Simulation summary

[GGA-PBEsol] MnFe2Ga [Fm-3m], on the lattice of MnFe2Si: total magnetic moment per atom = 0.5 μ_B/atom
[MS2] LiRuF₆ [P312], (0001) biaxial strain, ε = -1.2%: total magnetic moment per atom = 0.4 μ_B/atom
[DFT-LDA] CrGa2S4 [P-3m1]: total magnetic moment per atom = 0.5 μ_B/atom
[GGA-PBEsol] Fe₄Ir [I4/m], +1% uniaxial strain parallel to [110]: total magnetic moment per atom = 2.0 μ_B/atom
[GGA-PBEsol] MoVSe4 [P-6m2], on the lattice of MoVS4: total magnetic moment per atom = 0.1 μ_B/atom
[r2SCAN meta-GGA] FePdP [P4/nmm]: total magnetic moment per atom = 0.3 μ_B/atom
[r2SCAN meta-GGA] FeGaSi [F4̄3m], cell parameters taken from FeGaGe (remark: doubtful: the cells may be in different spin or electronic states, so their differences needn't come from the stated change): total magnetic moment per atom = 0.6 μ_B/atom
[r2SCAN meta-GGA] PtNi [R3̄m]: total magnetic moment per atom = 0.6 μ_B/atom; vs measured: PtNi (disordered, Fm-3m): saturation moment per atom 0.25 μB (disordered, vibrating sample magnetometer)
[GGA-PBEsol] Nd₃SrN [Pm3̄m]: total magnetic moment per atom = 2.5 μ_B/atom
[PBEsol+SOC] monoclinic double perovskite Sr₂CrSbO₆ [C2/m]: total magnetic moment per atom = 0.3 μ_B/atom
[MGGAC] manganese(II) hexafluorotitanate [Fm3̄m]: total magnetic moment per atom = 0.6 μ_B/atom
[GGA-PBEsol] BaCo₂Cu [Cm]: total magnetic moment per atom = 0.5 μ_B/atom
[r2SCAN meta-GGA] manganese diphosphide [P6/mmm] (remark: not the ground state): total magnetic moment per atom = 0.0 μ_B/atom
[DFT-LDA] iron platinum [P4/nmm]: total magnetic moment per atom = 1.4 μ_B/atom; vs measured: FePt (L1_0, P4/mmm): saturation moment per atom 1.7 μB (approximate value, magnetometry)
[GGA-PBEsol] MgLu₂IrO₆ [R3̄], cell parameters taken from MgLu₂CoO₆: total magnetic moment per atom = 0.1 μ_B/atom
[rev-vdW-DF2] TiRhCo₄ [F4̄3m]: total magnetic moment per atom = 1.0 μ_B/atom
[SCAN+rVV10] Ta₅Co [P2/m]: total magnetic moment per atom = 0.2 μ_B/atom
[r2SCAN meta-GGA] Mn₃Rh [Pm3̄m], +2.25% equibiaxial strain in (001), other strain components zero: total magnetic moment per atom = 2.3 μ_B/atom
[GGA-PBEsol] Ti3Rh [Fm-3m] (remark: not the ground state): total magnetic moment per atom = 0.1 μ_B/atom
[r2SCAN meta-GGA] B2 MnPd [Pm3̄m], +2% equibiaxial strain in (110), other strain components zero (remark: not the ground state): total magnetic moment per atom = 2.3 μ_B/atom
[GGA-PBEsol] Cu₂InFeSe₄ [I4̄2m]: total magnetic moment per atom = 0.5 μ_B/atom
[vdW-DF-cx] Rb2CrBr4 [I4/mmm]: total magnetic moment per atom = 0.6 μ_B/atom
[BLYP] D019 Fe₃Sn, -1% uniaxial strain parallel to [11̄00]: total magnetic moment per atom = 1.8 μ_B/atom; vs measured: Fe3Sn (P63/mmc): net moment 1.7 μB/atom (at 2 K, by SQUID magnetometry, on a single crystal)
[rVV10] vanadium ditelluride [P6̄m2], cell parameters taken from MoTe₂: total magnetic moment per atom = 0.3 μ_B/atom